formula; space group; case; method; remark; result; experiment
Sn5S2Se2Te; R3m; -; r2SCAN; -; volume 27.6 Å³/atom; -
intermetallic Ni2AgCu5; Pmm2, #25; -1% [100] uniaxial strain; r2SCAN; -; "density of states within about 0.2 eV of the Fermi level 0.480 states/eV per atom; energy relative to the unstrained cell 0.563 meV/atom; uniaxial stress, positive in tension -1.493 GPa"; -
intermetallic MnIr4CuGa2; P4/mmm, #123; -; PBEsol; "not the ground state; doubtful"; "magnetocrystalline anisotropy (positive for an easy axis) -1.128 meV/atom; magnetocrystalline anisotropy per volume (positive for an easy axis) -13.54 MJ/m³"; -
intermetallic ZrIrZn5; P4/mmm, #123; -; HSE06; -; density of states within about 0.2 eV of the Fermi level 0.202 states/eV per atom; -
Ba4PbSeI2; P2/m; -1.5% biaxial strain in the (001) plane; PET-OMat-S+D3(BJ) (machine-learned potential); -; volume 42.4 Å³/atom; -
Rh2GeAs; Pmc2_1, #26; -; r2SCAN; -; volume 15.3 Å³/atom; -
Rb4MoS4; P-43m; -; HSE06@PBE; -; largest spin moment on one atom 1.349 μB; -
intermetallic Pd4Mn5; Immm, #71; -; PBEsol; not the ground state; volume 14.1 Å³/atom; -
monoclinic CBr4; C2/c; at 6 GPa; HSE06+D3(BJ); -; calculated band gap 3.55 eV; -
Ba2MgSe2F2; P-4m2, #115; -; SevenNet-0+D3(BJ) (machine-learned potential); without LO-TO splitting; top optical phonon 310 cm-1; -
AgNCO; P2_1/m, #11; -; GW (G₀W₀@PBE); -; calculated smallest direct gap 5.026 eV; -
ScMnGe (scandium manganese germanide); P-62m, #189; -; HSE06; -; net moment 1.30 μB/atom; -
Cs2Sc2Bi2S (cesium scandium bismuth sulfide); I4/mmm, #139; -; PET-MAD-S 1.6 (machine-learned potential); -; "shear modulus (Hill average) 15.90 GPa; Young's modulus (Hill average) 37.86 GPa; elastic constant C11 70.41 GPa; elastic constant C12 17.33 GPa; elastic constant C13 3.30 GPa; elastic constant C33 24.25 GPa"; -
intermetallic Fe5Co2Ni; I4/mmm, #139; (001) biaxial strain, ε = +1%; PBEsol+DMFT; -; "largest lasting moment of a d shell in the paramagnet 2.361 μB; largest instantaneous moment of a d shell 2.649 μB"; -
wurtzite ZnS; P63mc; +1.2% shear strain between [1-100] and [11-20]; DD-r2SCANH; -; calculated smallest direct gap 3.776 eV; unstrained ZnS (2H, P63mc): band gap = 3.91 eV (2 K, gap at Gamma)
BiNi2GaO6 (bismuth nickel gallium oxide); R3, #146; (11-20) biaxial strain, ε = -1.2%; PBEsol; -; "density of states within about 0.2 eV of the Fermi level 0.335 states/eV per atom; spin polarisation near the Fermi level -30.00 %; largest spin moment on one atom 1.143 μB; energy relative to the unstrained cell 2.230 meV/atom; mean in-plane stress, positive in tension -2.794 GPa"; -
Ca3ZnO; Pm-3m; -1% biaxial strain in the (110) plane; LDA; -; "density of states within about 0.2 eV of the Fermi level 0.761 states/eV per atom; energy relative to the unstrained cell 1.575 meV/atom; mean in-plane stress, positive in tension -1.174 GPa"; -
Au2Co2TeO6; C2/m, #12; -; r2SCAN; -; largest spin moment on one atom 2.668 μB; -
AgF2 (silver fluoride); Cmce, #64; (010) biaxial strain, ε = +1%; LDA; -; volume 13.0 Å³/atom; unstrained AgF2 (Pbca): volume = 13.80 Å³/atom (diffraction)
intermetallic Ti4AuAl3; P4/mmm, #123; -; PBEsol; -; volume 15.9 Å³/atom; -
Ni3Sn2Sb (nickel tin antimonide); Cmcm, #63; -; PET-OMat-S (machine-learned potential); -; lowest optical phonon at the zone centre (negative if imaginary) 77.60 cm⁻¹; -
intermetallic Co2NiIr2Al5; P-1, #2; C2/m-ordered; HSE06; -; "density of states within about 0.4 eV of the Fermi level 0.214 states/eV per atom; spin polarisation near the Fermi level 21.33 %; largest spin moment on one atom 1.415 μB"; -
C4HClN2S2; P2_1/c, #14; under 1.5 GPa; LDA; -; calculated smallest direct gap 1.220 eV; -
PbH3BCl5NSi; P2_1/m, #11; -; r2SCAN+D3(BJ); -; mean distance from the Pb site to its 3 nearest neighbours 1.734 Å; -